First-principles data

We ran r2SCAN on Au2Cu3 in I4/mmm (at 6 GPa) and found that its lattice parameter along the a axis is 3.035 Å, its c lattice constant is 14.58 Å, its D_calc is 14.46 g cm⁻³, its average nearest-neighbour interatomic distance is 2.563 Å, its minimum first-shell coordination distance d_min of Cu is 2.466 Å and its d_max from Cu to its first coordination shell is 3.038 Å.

We ran PBEsol on La₂NiSb in No. 38 (same cell size and shape as Sc₂NiSb) (remark: without LO-TO splitting) and found that its maximum zone-center phonon frequency (no LO-TO splitting) is 307 cm-1.

We ran HSE06 on CaMo₂O₄ in No. 141 and found that its theoretical band gap Eg is 2.33 eV.

We ran PET-MAD-S 1.6 (machine-learned potential) on Ge₇S₂SeTe₄ in No. 160 (remark: doubtful: the cell is unstable against strain in DFT) and found that its incompressibility is 30 GPa.

We ran HSE06 on SnSb₂Te₄ in No. 166 (-1.2% biaxial strain parallel to (0001)) and found that its theoretical band gap Eg is 0.58 eV.

When LaCuIn2Si in Imm2 is calculated with MACE-MPA-0 (machine-learned potential) (remark: doubtful: it relaxed to a cell whose proportions differ from the given one's by over 8%), the formation energy per atom is -0.30 eV atom⁻¹.

When ferroelectric orthorhombic HfO₂ (+2% biaxial strain parallel to (100)) is calculated with PBEsol (remark: without LO-TO splitting), the maximum zone-center phonon frequency (no LO-TO splitting) is 700 cm-1. Measurements on unstrained HfO2 (monoclinic, P21/c) find a highest zone-centre phonon of 774 cm⁻¹ (highest Raman-active mode, Raman spectroscopy).

When Pb4ZnS4Se in R3m is calculated with TASK, the harmonic mean of the directional hole effective masses is 0.511 mₑ.

We ran PBEsol on ordered Hf₀.₇₅Zr₀.₂₅ in No. 25 and found that its intrinsic resistivity at 300 K is 36.4 uOhm cm.

We ran SevenNet-0 (machine-learned potential) on BaRuNiAs₂ in No. 119 (remark: doubtful: it relaxed to a cell whose proportions differ from the given one's by over 8%) and found that its minimum optical phonon frequency ω_min at the Γ point (imaginary modes negative) is 64.79 cm-1.

We ran HSE06 on InAl₃P₃As in No. 38 and found that its theoretical lowest direct band-gap energy E_dir is 1.809 eV.

We ran r²SCAN+SOC on GeSi5C2 in R3m and found that its density of states within about 0.2 eV of the Fermi energy is 0.132 states/eV per atom.

When A15 Ti₃Sb is calculated with r2SCAN, the theoretical band gap Eg is 0.00 eV. When Ti3Sb (Pm-3n) is measured, the band gap is 0 eV (a metal, no gap).

When SO₂ in No. 41 (under 2 GPa) is calculated with r²SCAN+D3(BJ), the minimum optical phonon frequency ω_min at the Γ point (imaginary modes negative) is 83.74 cm-1.

We ran PBEsol on CaGa₃ in No. 221 and found that its D_calc is 5.373 g cm⁻³, its average nearest-neighbour interatomic distance is 3.009 Å, its lattice parameter along the a axis is 4.255 Å and its ⟨dNN⟩ (Ga site, 12-fold coordination) is 3.009 Å.

We ran r²SCAN+D3(BJ) on TaNbSe in No. 129 and found that its theoretical band gap Eg is 0.00 eV.